Simulation summary

Formula & Space group & System & Theory & Remark & Result & observed \\
\hline
Au$_2$Al & P6$_3$/mmc & - & revTPSS & doubtful: it includes the strain energy of another functional's geometry & enthalpy of formation -0.3 eV per atom & Au2Al (γ): formation enthalpy -104.7 kJ/mol \\
Sc4NO3 & Pm-3m & - & hybrid DFT (HSE06) & - & incompressibility 203 GPa & - \\
Mg$_2$Hg$_4$Se$_5$S & P1 & - & DFT (LDA) & doubtful: it includes the strain energy of another functional's geometry & enthalpy of formation -0.5 eV per atom & - \\
V$_3$SnO$_8$ & P2 & - & revTPSS & - & reflectivity at 589 nm 18.52 %; refractive index at 589 nm 2.506; optical extinction coefficient at a wavelength of 589 nm 0.102; refractive index at 193 nm 2.126; optical extinction coefficient at a wavelength of 193 nm 1.415 & - \\
ordered Hf$_{0.75}$Zr$_{0.25}$O$_2$ & P$\bar{4}$m2 & (110) in-plane biaxial strain of -1% & DFT (PBEsol) & - & strain energy E$_s$ 3.435 meV per atom; avg. in-plane stress (+ = tension) -4.749 GPa & - \\
MgRuCuZn & Pmmm & - & WC & - & N(E) within ~0.2 eV of E$_F$ 0.434 states/eV per atom; average Fermi velocity 4.281 10⁵ m/s & - \\
MnAl12 & Im-3 & -0.75% biaxial strain in the (001) plane & vdW-DF & - & N(E) within ~0.4 eV of E$_F$ 0.286 states/eV per atom & - \\
Rh2O3(II)-type Fe$_2$O$_3$ & - & (100) in-plane biaxial strain of -2.25% & rigid-ion Morse (force field) & - & strain energy E$_s$ 13.71 meV per atom; avg. in-plane stress (+ = tension) -10.78 GPa & - \\
Sr$_2$FeZnO$_6$ & Fm$\bar{3}$m & at a pressure of 3 GPa & SCAN & - & total magnetic moment per atom 0.4 μB per atom & - \\
AgCu & P4/mmm & - & mBEEF & - & V/N 14 Å^3/atom & - \\
FrCsPtH$_2$ & P4/mmm & - & LAK & - & computed band gap 1.5 eV & - \\
SrAgSn & P$\bar{6}$2m & - & DFT (PBEsol) & - & enthalpy of formation -0.5 eV per atom & - \\
Mn$_4$N & Pm$\bar{3}$m & - & DFT (r2SCAN) & - & N(E) within ~0.2 eV of E$_F$ 0.853 states/eV per atom; DOS spin polarization near E$_F$ -63.90 %; largest single-site spin moment (m$_{max}$) 3.969 Bohr magnetons & ordered moment 0.9 μB (for Mn, face-centre site) \\
NaMnAs & P4/nmm & - & TASK & not the ground state & N(E) within ~0.2 eV of E$_F$ 0.384 states/eV per atom; DOS spin polarization near E$_F$ -37.95 %; largest single-site spin moment (m$_{max}$) 3.896 Bohr magnetons & ordered moment 4.01 μB (for Mn, at 14 K, by neutron diffraction) \\
B$_5$N$_3$As$_2$ & Cm & (001) in-plane biaxial strain of -1% & DFT (PBEsol) & - & V/N 8 Å^3/atom & - \\
Pb2SbTe2Se & Pm & - & rVV10 & - & N(E) within ~0.4 eV of E$_F$ 0.350 states/eV per atom & - \\
LaIr2Ga2 & I4/mmm & - & hybrid DFT (HSE06) & - & V/N 19 Å^3/atom & - \\
beta-YSF & - & - & DFT (PBEsol) & - & computed smallest direct gap 3.154 eV & - \\
TiFe2Si3 & Cmmm & - & DFT (PBEsol) & - & Debye temperature from elastic constants 577.1 K & - \\
Ca3Zn2As4 & C2/m & - & DFT (LDA) & - & enthalpy of formation -0.9 eV per atom & - \\
Cu$_2$O & P4$_2$/mnm & - & RPA@r²SCAN & doubtful: it includes the strain energy of another functional's geometry & enthalpy of formation -0.3 eV per atom & Cu2O (cuprite, Pn-3m): formation enthalpy -0.5825 eV/atom (298 K) \\
C$_{36}$H$_{30}$Se$_6$ & P$\bar{1}$ & - & rVV10 & - & computed band gap 1.1 eV & - \\
HfZr$_2$CrC$_4$ & C2/m & in the HfTi$_2$CrC$_4$ lattice & DFT (r2SCAN) & - & N(E) within ~0.2 eV of E$_F$ 0.256 states/eV per atom; DOS spin polarization near E$_F$ 42.63 %; largest single-site spin moment (m$_{max}$) 1.729 Bohr magnetons & - \\
FeMnO$_3$ & P2$_1$/m & at a pressure of 12 GPa & MGGAC & - & total magnetic moment per atom 1.4 μB per atom & - \\